Calculated properties

arsenolamprite (As), two-dimensional structure, 3 ML by r2SCAN+D4 => computed smallest direct gap 0.414 eV [expt.: bulk As (black arsenic, Cmce): band gap = 0.3 eV (direct, bulk)]
ordered Zn<sub>0.5</sub>Hg<sub>0.5</sub>Te [#8] by r2SCAN => mean distance from Zn to its 4 nearest neighbours 2.655 Å
ordered W<sub>0.25</sub>Mo<sub>0.75</sub>N [#187], V<sub>N</sub><sup>0</sup> (next to 6 Mo), 32-atom simulation cell by LAK => density of states within about 0.4 eV of the Fermi level 0.379 states/eV per atom
ordered W<sub>0.5</sub>Mo<sub>0.5</sub>Si<sub>2</sub> [#65] by r2SCAN => formation energy -0.38 eV/atom
ordered Sn<sub>0.375</sub>Si<sub>0.125</sub>Ge<sub>0.5</sub> [#156], V<sub>Ge</sub><sup>0</sup> (site 3 of 4), 32-atom host supercell, chemical potentials taken from the elemental phases by PBE => formation energy 1.39 eV
rutile SnO<sub>2</sub> [#136] by CHGNet 0.3.0 (machine-learned potential) => volume 12.6 Å³/atom [expt.: volume = 11.91 Å³/atom (diffraction)]
W2Mo [I4/mmm], (001) surface, 9.5 Å film by PBEsol => work function 4.24 eV
TiSn<sub>3</sub>O<sub>8</sub> [#65], H<sub>i</sub><sup>0</sup>, 24-atom host supercell, chemical potentials taken from the elemental phases by PBE => formation energy 0.03 eV
AgAlSSe [#9] by PBE => computed smallest direct gap 1.428 eV
TaNbCN [#156], Zr<sub>Nb</sub>, with 25% zirconium by LAK => density of states within about 0.4 eV of the Fermi level 0.386 states/eV per atom
2H-WTe2 [P63/mmc], sheet, 1 layer by rev-vdW-DF2 => ionization potential 4.87 eV
t-ZrO<sub>2</sub> by rigid-ion Morse (force field) (remark: doubtful) => volume 11.0 Å³/atom [expt.: volume = 11.16 Å³/atom (diffraction)]
MnInV2O8 [C2/m] by PBEsol => computed band gap 0.23 eV
ordered MgS<sub>0.2</sub>Se<sub>0.6</sub>Te<sub>0.2</sub>(100) slab [#44], d<sub>slab</sub> = 4.3 Å by TPSS => electron affinity 2.98 eV
SrCdF<sub>4</sub> [#123] by PET-MAD-S 1.6 (machine-learned potential) => volume 14.5 Å³/atom
LaNi<sub>2</sub>Si(11-20) slab [#166], d<sub>slab</sub> = 8.0 Å by PBEsol => mean distance to the nearest neighbour 2.447 Å, distance between the film's outermost nuclei 6.126 Å, shortest distance between two atoms 2.286 Å
GaAl2N2As [I-4m2] by LDA => formation energy -0.70 eV/atom
AlN [Fm-3m], (001) surface, 14.2 Å film by PBEsol => computed smallest direct gap 3.434 eV [expt.: AlN (F-43m): smallest direct gap = 5.93 eV (film, spectroscopic ellipsometry)]
Tl<sub>2</sub>CdGeTe<sub>4</sub> [#121], Pb<sub>Tl</sub>, with 25% lead by PBEsol => lattice constant a 8.208 Å, lattice constant c 7.029 Å, mean distance from the doped site to its 10 nearest neighbours 3.443 Å, change in volume per atom -2.266 %
SiS2 [P42/nmc], sheet, 3 layers by RPBE+D3 => hole mass (harmonic mean over directions) 0.647 m_e
GeSi<sub>2</sub>N<sub>4</sub> [#6], V<sub>N</sub><sup>0</sup> (site 5 of 8), 28-atom simulation cell by RPBE (remark: doubtful) => net spin moment of the cell 0.216 μB, largest spin moment on one atom 0.055 μB
Ti [Fm-3m], neutral Ti vacancy, 27-atom cell, from the pure elements by GFN1-xTB (tight binding) => formation energy 0.69 eV [expt.: Ti (P63/mmc): vacancy formation energy = 1.27 eV]
LaScTa2O8 [Cm, no. 8] by PBE => lattice constant a 15.26 Å, lattice constant b 3.925 Å, lattice constant c 5.585 Å
CoNiCu [#156], Li<sub>Cu</sub>, with 25% lithium by PW91 => density of states within about 0.4 eV of the Fermi level 1.044 states/eV per atom, spin polarisation near the Fermi level -61.29 %, net spin moment of the cell 8.165 μB, largest spin moment on one atom 1.597 μB
Ti3NbCN3 [R3m], Mn substituting for Ti (site 1 of 3), 1 in 12 by PBEsol (remark: doubtful) => substitution energy 3.66 eV
Na<sub>2</sub>CuF<sub>4</sub>(010) slab [#14], d<sub>slab</sub> = 13.8 Å by MACE-MPA-0 (machine-learned potential) => surface energy 0.51 J/m2
PdNiSi2 [Pmc21] by PBE => density of states within about 0.2 eV of the Fermi level 0.275 states/eV per atom
thortveitite (Sc2Si2O7) [C2/m], Sb substituting for Si, 1 in 6 by PBE => net spin moment of the cell 1 μB, largest spin moment on one atom 0.172 μB
rock-salt LaSb [Fm-3m], (001) surface, 13.1 Å film by PBE => mean distance to the nearest neighbour 3.231 Å, distance between the film's outermost nuclei 9.901 Å, shortest distance between two atoms 3.188 Å
α-quartz SiO<sub>2</sub>(0001) slab, d<sub>slab</sub> = 7.4 Å by PBE+D3(BJ) => ionization potential 8.45 eV [expt.: SiO2 (amorphous): ionisation energy = 9.4 eV]
Co2Ni3 [Immm], (001) surface, 6.1 Å film by PBEsol => magnetic moment 1.15 μB/atom
V2H [I41/amd], Ni substituting for V, 12.5% Ni by LDA => density of states within about 0.4 eV of the Fermi level 0.695 states/eV per atom